{"compound": "Pt2SbAs", "space_group": "P-6m2", "system": "-1% biaxial strain in the (0001) plane", "method": "GGA-PBEsol", "strain along the (0001) plane normal [%]": 0.973}
{"compound": "cubic LuZrPt4", "space_group": "F-43m, #216", "method": "PET-OMat-S (machine-learned potential)", "formation energy per atom [eV/atom]": -0.95}
{"compound": "cubic Ba2BiSbO6", "space_group": "Fm-3m, #225", "system": "+2.4% isotropic strain within the (001) plane", "method": "HSE06@PBE", "computed min. direct gap [eV]": 3.898}
{"compound": "Nb2TaN3", "space_group": "P-6m2", "system": "at 4 GPa", "method": "LDA", "unit-cell parameter a [angstrom]": 2.907, "c [angstrom]": 8.517, "ρ [g/cm3]": 10.89, "average nearest-neighbour interatomic distance [angstrom]": 2.196, "mean bond length between the Ta site and its 6 nearest neighbours [angstrom]": 2.195}
{"compound": "4H-carborundum", "method": "r²SCAN", "computed min. direct gap [eV]": 3.776, "experiment": "SiC (3C, F-43m): smallest direct gap 5.8 eV (X5v-X1c critical point transition, assigned with band calculation, reflectivity)"}
{"compound": "trigonal YbGeP2", "space_group": "P3m1, #156", "method": "PET-OMat-S (machine-learned potential)", "remark": "doubtful: the cells may differ in a second way, such as a distortion that only some of them made, so their differences needn't come from the stated change", "formation energy per atom [eV/atom]": -0.50}
{"compound": "CsCl-type caesium iodide", "method": "MS2", "volume per atom [Å³ per atom]": 49.1, "experiment": "volume 47.62 Å³/atom (diffraction)"}
{"compound": "orthorhombic WCrGe2Si2", "space_group": "Amm2, #38", "system": "+2% isotropic strain within the (001) plane", "method": "GGA-PBE", "unit-cell parameter a [angstrom]": 4.662, "b-axis lattice constant [angstrom]": 4.665, "c [angstrom]": 7.895, "ρ [g/cm3]": 8.458, "average nearest-neighbour interatomic distance [angstrom]": 2.588, "shortest bond length from W to its first coordination sphere [angstrom]": 2.642}
{"compound": "monoclinic FeCd13", "space_group": "C2/m, #12", "system": "uniaxial strain ε = +1.5% along [010]", "method": "PET-OMat-S (machine-learned potential)", "volume per atom [Å³ per atom]": 21.9}
{"compound": "HfSi3C4", "space_group": "P3m1", "system": "on the lattice of TiSi3C4", "method": "GGA-PBEsol", "average nearest-neighbour interatomic distance [angstrom]": 1.881, "mean bond length between the Hf site and its 4 nearest neighbours [angstrom]": 2.060}
{"compound": "trigonal Zr3S4Se2", "space_group": "P3m1, #156", "method": "rev-vdW-DF2", "ρ [g/cm3]": 4.434, "average nearest-neighbour interatomic distance [angstrom]": 2.594, "unit-cell parameter a [angstrom]": 3.691, "c [angstrom]": 17.78, "mean bond length between the Zr site and its 6 nearest neighbours [angstrom]": 2.610}
{"compound": "MgY4ScOs2", "space_group": "R-3m", "method": "MS2", "average DOS within approximately ±0.2 eV of the Fermi level [states/eV per atom]": 0.715}